optB88-vdW gives hcp Au in P63/mmc (remark: without LO-TO splitting) an ω_max(Γ) of 144 cm⁻¹.
Experiment gives CoS2 (Pa-3) a saturation moment per atom of 0.293 μB (pyrite). PBEsol predicts that pyrite CoS₂ (remark: doubtful) has a net spin moment of 0.3 μ_B/atom.
LDA gives AsGa₂N in R3m a V/N of 16 A^3/atom.
PBEsol gives MoO₅W in Amm2 a formation energy from the elements of -2.1 eV per atom.
Experimentally, unstrained ZnSiO3 (C2/c) has a volume of 11.05 Å³/atom (diffraction). PBEsol predicts that ZnSiO3 in Ibam (-1% biaxial strain in the (100) plane) has a V/N of 14 A^3/atom.
PBE gives ordered Ga₀.₅Al₀.₅P in P3m1 a ρ of 3.155 g/cm³, a ⟨d_NN⟩ of 2.382 angstrom, a lattice parameter a of 3.884 angstrom, a c-axis length of 6.390 angstrom and an average distance from the P site to its 4 nearest neighbors of 2.385 angstrom.
MEAM (force field) predicts that MnFe2Ni3 in Pmmm (-3.6% biaxial strain in the (100) plane, other dimensions held) has an energy relative to the unstrained structure of 43.08 meV/atom and a half-trace of the in-plane stress tensor (compression negative) of -18.19 GPa.
PBE gives HfN₃Zr₂ in C2/m (C2/m-type ordering) (remark: doubtful: it includes the strain energy of another functional's geometry) a ΔE relative to the Immm configuration of -1.001 meV/atom.
MACE-MPA-0 (machine-learned potential) gives O₆Pb₂TaZr in P4/mmm a V/N of 14 A^3/atom.
MACE-MPA-0 (machine-learned potential) predicts that Sn₃Sr in Pm3̄m has a V/N of 29 A^3/atom.
GW (G₀W₀@PBE) gives ordered Sc₀.₅Ga₀.₅N in R3̄m a calculated minimum direct band gap of 4.051 eV.
PBE+U gives LiMnO₂ in P2/c (+1.5% shear, axes [001] and [010]) a net spin moment of 0.0 μ_B/atom.
r²SCAN predicts that ordered InP₀.₄As₀.₆ in Imm2 (under biaxial strain of +1.5% in the (010) plane) has a lattice parameter a of 4.327 angstrom, a b lattice parameter of 21.11 angstrom, a c-axis length of 6.110 angstrom, a ρ of 5.120 g/cm³, a ⟨d_NN⟩ of 2.603 angstrom and a smallest first-neighbour distance of indium of 2.573 angstrom.
PBE predicts that TaVO4 in Cmmm has a density of states within about 0.2 eV of the Fermi energy of 0.496 states/eV per atom, a spin polarization P close to the Fermi level of 91.39 % and a max. atomic spin moment m_s of 1.938 Bohr magnetons.
HSE06@PBE gives N₈Sn₃Zr₃ in R3 a calculated minimum direct band gap of 2.210 eV.
PBE+D3 predicts that Al₅InN₆ in P3̄m1 (+1.8% shear, axes [11̄00] and [0001]) has a calculated band gap E_g of 3.0 eV.
PBEsol gives Li₂NbO₆Ta in R3 (at 4 GPa) (remark: doubtful) a CBM effective mass of 1.38 m_0.
PBE gives ordered W₀.₅Mo₀.₅O₃ in Fm3̄m (remark: doubtful: the gap is so narrow that the bands may be inverted) a CBM effective mass of 0.22 m_0.
PBEsol gives PbSnSeTe in R3m (at 2 GPa) (remark: without LO-TO splitting) an ω_max(Γ) of 129 cm⁻¹.
In the lab, Cl6Cs2Sn (Fm-3m) shows a band gap of 3.9 eV (vacancy-ordered double perovskite). GW (G₀W₀@PBE) gives vacancy-ordered double perovskite Cl₆Cs₂Sn a calculated band gap E_g of 5.3 eV.
Experiment gives Al2Y (Fd-3m) a density of 3.933 g/cm³ (X-ray density) and a = 7.861 Å (Cu2Mg type). r²SCAN predicts that cubic Laves phase Al₂Y has a ρ of 3.917 g/cm³, a ⟨d_NN⟩ of 2.937 angstrom, a lattice parameter a of 7.854 angstrom and an average distance from the Y site to its 16 nearest neighbors of 3.292 angstrom.
PET-OMat-S (machine-learned potential) predicts that FNZr in F4̄3m (uniaxial strain ε = -0.5% along [001]) has an energy relative to the unstrained structure of 0.324 meV/atom and a uniaxial stress σ (positive in tension) of -1.810 GPa.
PET-OMat-S (machine-learned potential) predicts that In4PAs3 in R3m (+1.5% biaxial strain in the (0001) plane) has an energy relative to the unstrained structure of 4.251 meV/atom and a half-trace of the in-plane stress tensor (compression negative) of 1.549 GPa.
LAK predicts that ordered Hf₀.₅Ti₀.₅O₂ in Pmmn (at 8 GPa) has a calculated minimum direct band gap of 2.906 eV.